Computed values

CaUZr22O24N16 [Pm] by r2SCANh -> theoretical band gap 3.11 eV
KCu5Si3 [Cmcm] by r²SCAN -> theoretical band gap 0.00 eV
Ga<sub>14</sub>Se<sub>19</sub> (gallium selenide) [C2, monoclinic] by HSE06 -> theoretical band gap 1.73 eV
Ca<sub>11</sub>Al<sub>14</sub>O<sub>32</sub> (calcium aluminum oxide) [C2, monoclinic] by DD-RSH-CAM -> theoretical band gap 7.38 eV
hematite (Fe<sub>2</sub>O<sub>3</sub>) by r2SCAN+U+rVV10 -> theoretical band gap 2.44 eV [experiment: band gap = 2.03 eV (hematite (alpha), powder, UV-vis diffuse reflectance)]
Ga<sub>6</sub>SeTe<sub>5</sub> [Cmc2<sub>1</sub>, orthorhombic] by HSE06 -> theoretical band gap 1.22 eV
Al<sub>3</sub>Bi<sub>4</sub>Ir<sub>3</sub>La<sub>2</sub>O<sub>18</sub> [P-3, trigonal] by r²SCAN -> theoretical band gap 1.87 eV
α-O<sub>2</sub>Te by r2SCAN+rVV10 -> theoretical band gap 3.43 eV [experiment: optical gap = 3.75 eV (α)]